MnPt in P4/mmm | revTPSS | spin moment of Mn: 3.68 μB [measured: ordered moment = 4.3 μB (powder, for Mn, 295 K, neutron diffraction)]
hexagonal LaBr3 in P63/m | r²SCAN+rVV10 | cohesive energy: 4.47 eV per atom [measured: cohesive energy = 4.32 eV per atom (heats of formation)]
K2Mn(SO4)2·2H2O in P-1 | revPBE+D3 (remark: D3 may have made this false) | calculated least direct gap: 2.87 eV
chalcopyrite copper gallium sulfide, based on the r2SCAN crystal structure | an optimally tuned hybrid with spin-orbit coupling | calculated least direct gap: 2.34 eV [measured: band gap = 2.43 eV (chalcopyrite)]
CaMg2 in P63/mmc | optB86b-vdW | lattice constant a: 6.209 Å | lattice constant c: 9.970 Å [measured: a = 6.22, c = 10.1 Å (MgZn2 type (C14))]
matlockite-type strontium chlorofluoride | LAK | energy of formation: -3.70 eV per atom
2H-WSe2 in P63/mmc | r²SCAN0 (remark: the highest polar mode's) | TO phonon at Γ: 324 cm⁻¹
γ′-tetrairon nitride | vdW-DF3-opt2 | volume: 10.6 Å³ per atom [measured: Fe4N (P-43m): volume = 10.89 Å³/atom (diffraction)]
barium manganese arsenide in I4/mmm, No. 139 | revPBE+D3 | lattice constant a: 4.026 Å | lattice constant c: 13.064 Å [measured: a = 4.169, c = 13.473 Å (tetragonal ThCr2Si2-type, single crystal, 293 K, single-crystal x-ray diffraction)]
sodium metaborate in R$\bar{3}$c, No. 167 | B3LYP | calculated band gap: 6.14 eV
spinel cadmium chromium sulfide | PBEsol | calculated least direct gap: 0.60 eV
tetragonal bismuth chloride oxide | PBEsol | lattice constant a: 3.879 Å | lattice constant c: 7.371 Å [measured: a = 3.883, c = 7.347 Å (tetragonal)]
layered LiVO2 in R-3m | vdW-DF2 | lattice constant a: 2.940 Å | lattice constant c: 14.956 Å [measured: a = 2.83, c = 14.87 Å (O3)]
chromium(III) chloride in C2/m, No. 12 | HSE06 | volume: 26.4 Å³ per atom [measured: CrCl3 (P3212): volume = 22.60 Å³/atom (diffraction)]
D8₈ Mn$_5$Si$_3$ | BEEF-vdW | energy of formation: -0.38 eV per atom [measured: formation enthalpy = -231 kJ/mol, or -0.299 eV/atom (298 K)]
B1 cesium hydride | r²SCAN+D4 | volume: 31.3 Å³ per atom [measured: volume = 32.40 Å³/atom (diffraction)]
CsYTe$_3$O$_8$ in R$\bar{3}$, No. 148 | B3LYP | energy of formation: -1.75 eV per atom
sodium peroxide in P$\bar{6}$2m, No. 189 | HSE06+D3 | energy of formation: -1.20 eV per atom [measured: formation enthalpy = -510.9 kJ/mol, or -1.324 eV/atom (298 K)]
calcium metavanadate in C2/m, No. 12 | rVV10 | energy of formation: -2.78 eV per atom [measured: formation enthalpy = -2329.3 kJ/mol (single crystal, 298 K)]
manganese distannide in I4/mcm, No. 140 | MS2 (remark: in its own antiferromagnetic order) | net moment: 0.00 μB per atom
sodium ditungstate in Cmce, No. 64 | PBEsol | calculated band gap: 3.91 eV
Rb$_3$Sb$_2$Br$_9$ in P$\bar{3}$m1, No. 164 | HSE06, corrected for spin-orbit coupling | calculated band gap: 2.30 eV [measured: optical gap = 2.48 eV]
Fe$_4$O$_5$ in Cmcm, No. 63 | PBE | isotropic shear modulus: 56.2 GPa | isotropic Young's modulus: 152 GPa | isotropic Poisson's ratio: 0.354 | elastic constant C11: 290 GPa | elastic constant C12: 131 GPa | elastic constant C13: 114 GPa
bismuth selenoiodide in Pnma, No. 62 | rev-vdW-DF2 | volume: 33.0 Å³ per atom [measured: volume = 32.34 Å³/atom (293 K, diffraction)]
rock-salt RbBr in Fm-3m | AM05 | lattice constant a: 6.976 Å [measured: a = 6.85 Å]
CaFeSi2O6 in C2/c | revPBE+D3 | spin moment of Fe: 3.41 μB
skutterudite rhodium triarsenide | PBE+D3 | isotropic shear modulus: 77.0 GPa | isotropic Young's modulus: 192 GPa | isotropic Poisson's ratio: 0.249 | elastic constant C11: 239 GPa | elastic constant C12: 71.5 GPa | elastic constant C13: 71.5 GPa
EuZn$_2$P$_2$ in P$\bar{3}$m1, No. 164 | AM05 | spin moment of Eu: 6.67 μB
CeNi2Al3 in P6/mmm | revPBE | lattice constant a: 5.323 Å | lattice constant c: 4.068 Å [measured: a = 5.28, c = 4.04 Å (CaCu5 type superstructure)]
β-brass (CuZn) in Pm$\bar{3}$m, No. 221 | vdW-DF-cx | energy of formation: -0.10 eV per atom [measured: formation enthalpy = -23 kJ/mol]
Ag$_7$AsS$_6$ in P2$_1$3, No. 198 | AM05 | volume: 20.0 Å³ per atom [measured: volume = 20.52 Å³/atom (diffraction)]
B33 ZrNi in Cmcm, No. 63 | r2SCAN | volume: 16.5 Å³ per atom [measured: volume = 16.65 Å³/atom (diffraction)]